Calculated properties

Calculations on tetragonal K$_{2}$PbSnBr$_{6}$ (P4/mmm, #123) with HSE06@PBE yield a calculated bandgap of 1.62 eV. With r2SCAN, we obtain for monoclinic Li$_{2}$VO$_{3}$ (Cc, #9) a calculated bandgap of 0.00 eV. Calculations on MoO$_{3}$-II (P2$_{1}$/m, #11) (+1.6% uniaxial strain along [010]) with r2SCAN+rVV10 yield a calculated bandgap of 2.20 eV. Experiment gives unstrained MoO3 (orthorhombic alpha-MoO3, Pnma) a band gap of 3.2 eV. Calculations on AuTeI (P21/c) with PBE+D3(BJ) yield a calculated bandgap of 0.80 eV. Experimentally, it has an optical gap of 0.9 eV (approximate value, spectral reflectance). With GW (G₀W₀@PBE), we obtain for monoclinic InS (C2/m, #12) (on the lattice of InSe) a calculated bandgap of 1.56 eV. As measured, unstrained InS (β, orthorhombic, Pnnm) has a band gap of 2.07 eV (indirect). With HSE06@PBE, we obtain for tetragonal Rb$_{2}$CaZnF$_{6}$ (P4/mmm, #123) a calculated bandgap of 7.23 eV. Calculations on orthorhombic Nb$_{2}$O$_{5}$ (Pbam, #55) (+1% uniaxial strain along [010]) with PBEsol yield a calculated bandgap of 2.56 eV. In the lab, unstrained Nb2O5 (amorphous) shows a band gap of 3.4 eV. Calculations on monoclinic MgZnO$_{2}$ (C2/m, #12) (on the lattice of MgMnO2) with HSEsol yield a calculated bandgap of 3.89 eV. In the lab, Mg0.5Zn0.5O (alloy) shows a band gap of 4.5 eV (film).